Benchmark for half-Heusler LiMgBi

### Band gap
| source | value | notes |
|---|---|---|
| measured | 0.4 eV | antifluorite type |
| HSE06 with spin-orbit coupling | 0.48 eV | calculated |
| vdW-DF-cx | 0.54 eV | calculated |
| HSE06 | 1.07 eV | calculated |
| LDA | 0.65 eV | calculated |
| mBJ | 1.26 eV | calculated |
| DD-r2SCANH | 1.39 eV | calculated |
| HSE06@PBE | 1.33 eV | calculated |
| r2SCAN | 1.07 eV | calculated |
| PBEsol | 0.50 eV | calculated |
| PBE | 0.41 eV | calculated |
| evGW0@r2SCAN | 1.44 eV | calculated |
| GW (G0W0 from PBE) | 1.19 eV | calculated |
| GW (G0W0 from r2SCAN) | 1.43 eV | calculated |
| LDA (VWN) | 0.45 eV | calculated |

### Lattice constant a
| source | value | notes |
|---|---|---|
| measured | 6.76 Å | antifluorite type |
| measured | 6.73 Å | MgAgAs type |
| measured | 6.75 Å | 295 K, powder X-ray diffraction |
| measured | 6.74 Å | C1_b (half-Heusler) |
| LDA | 6.668 Å | calculated |
| PBEsol | 6.747 Å | calculated |

### Lattice thermal conductivity at 300 K
| source | value | notes |
|---|---|---|
| measured | 5.2 W/(m K) | thermal conductivity, single crystal, 300 K, thermal transport on a homemade instrument |
| Boltzmann equation in PET-MAD (on a structure that the potential relaxed and DFT didn't), by the Boltzmann equation in a learned potential | 9.5 W/(m K) | calculated |
| r2SCAN+rVV10 | 7.4 W/(m K) | calculated |
| Boltzmann equation in r2SCAN | 7.14 W/(m K) | calculated |